Simulation summary

formula, symmetry, case, method, result, expt.
Co2NiSi6, Immm, -, LDA, V/N 12.4 Å^3/atom, -
orthorhombic perovskite rubidium niobate, -, "(001) in-plane biaxial strain of -4.5%, no out-of-plane cell relaxation", PBEsol, computed smallest direct gap 2.615 eV, -
TaW3Mo2N6, P3m1, +1.6% biaxial strain in the (0001) plane, r²SCAN, V/N 10.5 Å^3/atom, -
B1 lithium hydride, -, -1.5% strain applied along the [110] axis, GW (G0W0@PBE), computed bandgap 4.71 eV, -
Ta2Co, I4/mcm, -, EAM (force field), V/N 15.7 Å^3/atom, volume 15.49 Å³/atom (diffraction)
NbW2C2N, P3m1, +2% biaxial strain in the (0001) plane, WC, computed bandgap 0.00 eV, -
B2 ZrRu, Pm-3m, -, PBE, "density of states within about 0.2 eV of the Fermi energy 0.309 states/eV per atom; mean magnitude of the group velocity on the Fermi surface 5.956 10⁵ m/s; isotropically averaged Drude plasma energy 4.707 eV; product of resistivity and electron mean free path, averaged over directions 17.11 10⁻¹⁶ Ω m²", -
Ir8Ge3Si, Pmm2, -, revTPSS, density of states within about 0.4 eV of the Fermi energy 0.472 states/eV per atom, -